[r2SCAN-L] Ga1 N6 Sc4 Y1 in P3̄m1: volume = 11.6 Å³/atom
[DFT (r2SCAN)] hexagonal diamond elemental silicon, biaxial ε_∥ = +2%, (112̄0) plane: volume = 20.8 Å³/atom; vs observed: unstrained Si (Fd-3m): volume 20.02 Å³/atom (298 K, diffraction)